First-principles data

crystal; symmetry; system; functional; remark; result; measured
cubic GaAs; -; -; DFT (LDA); -; computed smallest direct gap 0.453 eV; band gap 1.42 eV (sphalerite, 298 K)
cubic SnZnNb6; Pm-3; -; MACE-MPA-0 (machine-learned potential); -; formation energy -0.07 eV per atom; -
tetragonal SiIn; I-4m2; -; DFT (LDA); -; "density of states within about 0.2 eV of the Fermi level 0.471 states/eV per atom; mean Fermi velocity 10.47 10⁵ m/s"; -
rhombohedral NiLiO2; -; biaxially strained by +0.8% in the (0001) plane; DFT-PBEsol; -; magnetic moment 0.25 μB per atom; -
Sr2PbTiO6; Amm2; -; DFT-PBE; doubtful; volume 14.4 Å³ per atom; -
orthorhombic B5N2As3; Imm2; pressurized to 8 GPa; DFT-PBE; -; "lattice constant a 3.044 Å; lattice constant b 15.10 Å; lattice constant c 4.329 Å; density 5.122 g/cm³; mean distance to the nearest neighbour 1.737 Å; shortest distance from B to its first shell of neighbours 1.563 Å"; -
rhombohedral ordered AlP0.4As0.6; R3m; biaxially strained by -0.5% in the (0001) plane; DFT-PBE; -; strain normal to the (0001) plane 0.257 %; -
rhombohedral WSSe; R3m; -; PBE+D3(BJ); -; "lattice constant a 3.220 Å; lattice constant c 18.62 Å; density 8.784 g/cm³; mean distance to the nearest neighbour 2.453 Å; shortest distance from W to its first shell of neighbours 2.413 Å; longest distance from W to its first shell of neighbours 2.532 Å"; -
VTaC2; P-6m2; -; DFT-PBEsol; -; "density of states within about 0.2 eV of the Fermi level 0.438 states/eV per atom; mean Fermi velocity 4.282 10⁵ m/s; shear modulus (Hill average) 147.2 GPa; Young's modulus (Hill average) 383.3 GPa; elastic constant C11 576.4 GPa; elastic constant C12 187.2 GPa"; -
monoclinic GaInZnTe4; C2; -; HSE06@PBE; -; computed band gap 1.64 eV; -
rhombohedral SnGa2CaO6; R-3; pressurized to 3 GPa; HSE06@PBE; -; computed smallest direct gap 5.237 eV; -
hexagonal ordered W0.5Mo0.5Te2; P-6m2; +1.5% biaxial (0001) strain at constant perpendicular cell length; LDA+SOC; -; hole mass (harmonic mean over directions) 0.370 m_e; -
RuCoPtSi6; P3m1; +2.25% shear strain between [1-100] and [0001]; PET-MAD-S 1.6 (machine-learned potential); -; "energy relative to the unstrained cell 1.117 meV/atom; shear stress 1.163 GPa"; -
rhombohedral Sn2ZnSrO6; R3; -; DFT-PBE; -; electron effective mass 0.21 electron masses; -
cristobalite-type GeO2; P4_12_12; -; DFT-PBEsol; -; static dielectric constant 5.7; GeO2 (phase not stated): static permittivity 7.44 (in the basal plane, 298 K, infrared)
rhombohedral MnAuC2O6; R-3; pressurized to 20 GPa; PW91; doubtful: the cell isn't fully relaxed; volume 9.2 Å³ per atom; -
trigonal MoSTe; P3m1; biaxially strained by +0.5% in the (0001) plane; DFT (LDA); -; density of states within about 0.4 eV of the Fermi level 0.124 states/eV per atom; -
monoclinic Au4N3Cl3; C2; uniaxial strain ∥ [010]: +1%; PET-OMat-S (machine-learned potential); -; volume 19.9 Å³ per atom; -
tetragonal PbMgO2; P4mm; -; rev-vdW-DF2; -; formation energy -1.80 eV per atom; -
orthorhombic InAgOSe; Pmm2; pressurized to 2 GPa; PBE+D3(BJ); -; volume 20.1 Å³ per atom; -
cubic perovskite ZrBaO3; -; optimized at 8 GPa from an initial P4mm cell; DFT-PBEsol; -; enthalpy relative to the Pm-3m structure 0.00 meV/atom; -
trigonal Te; P3_121; biaxially strained by +3% in the (0001) plane; PBE+D3(BJ); -; lowest optical phonon at the zone centre (negative if imaginary) 80.99 cm⁻¹; -
CdZnTe2; P3m1; -; DFT-PBEsol; doubtful; static dielectric constant 12.1; -
tetragonal Ni3Co3FeMn; P4mm; +4.5% strain along [001], no Poisson relaxation; CHGNet 0.3.0 (machine-learned potential); -; "energy relative to the unstrained cell 6.949 meV/atom; uniaxial stress, positive in tension 4.496 GPa"; -
tetragonal TiMg2O4; -; biaxially strained by -1.5% in the (001) plane; DFT (LDA); -; "lattice constant a 5.831 Å; lattice constant c 8.452 Å; density 3.709 g/cm³; mean distance to the nearest neighbour 1.927 Å; shortest distance from O to its first shell of neighbours 1.873 Å; longest distance from O to its first shell of neighbours 2.072 Å"; "unstrained TiMg2O4 (P4322): a = 5.975, c = 8.414 Å (powder diffraction); unstrained TiMg2O4 (tetragonal, P4122): density 3.52 g/cm³"
tetragonal NbGe2; I4/mmm; MoSi2-type before relaxation; DFT-PBE; -; "density 7.993 g/cm³; mean distance to the nearest neighbour 2.780 Å; lattice constant a 3.398 Å; lattice constant c 8.568 Å; shortest distance from Nb to another atom 2.780 Å"; NbGe2 (CrSi2 type, P6222): density 8.2 g/cm³ (x-ray density)
orthorhombic InLiOTe; Pmm2; biaxially strained by -1.5% in the (001) plane; DFT-r2SCAN; doubtful: it relaxed to a cell whose proportions differ from the given one's by over 8%; volume 21.2 Å³ per atom; -
trigonal AlIn2P3; P-3m1; -; PET-OMAD-S (machine-learned potential); without LO-TO splitting; highest zone-center phonon 256 cm⁻¹; -
ScInAl2N4; Ama2; -; DFT-PBE; -; volume 12.8 Å³ per atom; -
orthorhombic Ti2TaZrSi4; Pmmm; -; DFT-PBEsol; -; formation energy -0.51 eV per atom; -
hexagonal Al3Ta2C4; P6_3/mmc; -; DFT (LDA); doubtful: it includes the strain energy of another functional's geometry; formation energy -0.32 eV per atom; -
ordered InSe0.75S0.25; -; ultrathin sheet; HSE06@PBE; doubtful; electron affinity 4.22 eV; -